Calculated properties

Compound & Symmetry & System & Theory & Remark & Top optical phonon [cm-1] & experiment \\
\hline
TaIr & Cmcm & - & PET-OMat-S (machine-learned potential) & without LO-TO splitting & 185 & - \\
Ga2Se2Te & I4_1md, no. 109 & +1% [001] uniaxial strain, lateral dimensions fixed & DFT (PBEsol) & without LO-TO splitting & 282 & - \\
Pb4Ge3Sn & R3m & - & rev-vdW-DF2 & without LO-TO splitting & 211 & - \\
Al2GeMgO6 & R3, no. 146 & - & r2SCAN meta-GGA & without LO-TO splitting & 741 & - \\
cesium aluminum telluride (CsAlTe2) & Ama2, no. 40 & - & r2SCAN meta-GGA & without LO-TO splitting & 366 & - \\
Cr3FeAl4 & P4/mmm & - & PET-OMat-S (machine-learned potential) & not the ground state; without LO-TO splitting & 344 & - \\
barium aluminum selenide (BaAl2Se4) & I422, no. 97 & - & r2SCAN meta-GGA & without LO-TO splitting & 429 & - \\
AsNb4P3 & C2, no. 5 & (001) biaxial strain, ε = -1.5% & r2SCAN meta-GGA & without LO-TO splitting & 411 & - \\
SO2 & P1 & at 1 GPa & r²SCAN+D3(BJ) & without LO-TO splitting & 1310 & SO2 (Aea2) at ambient pressure: highest zone-centre phonon 1322 cm⁻¹ (infrared absorption) \\
lead cadmium telluride (Pb3CdTe4) & Pmmm, no. 47 & (001) biaxial strain, ε = -1% & GFN1-xTB (tight binding) & without LO-TO splitting & 156 & - \\
Al4NAs3 & Pmm2 & on the lattice of Ga4NAs3 & r2SCAN meta-GGA & without LO-TO splitting & 619 & - \\
NbPt intermetallic & Pmma, no. 51 & +3.6% shear deformation between [010] and [001] & r2SCAN meta-GGA & without LO-TO splitting & 207 & - \\
titanium platinum silicide (TiPtSi) & Pnma, no. 62 & - & r2SCAN meta-GGA & without LO-TO splitting & 450 & - \\
IrPtSn4 intermetallic & P4/mmm, no. 123 & (001) biaxial strain, ε = -1.6% & DFT (PBEsol) & without LO-TO splitting & 185 & - \\
CsPbInCl6 & P312 & - & r2SCAN meta-GGA & without LO-TO splitting & 261 & - \\
Ba2AuBi intermetallic & Fm-3m, no. 225 & - & r2SCAN meta-GGA & without LO-TO splitting & 84 & - \\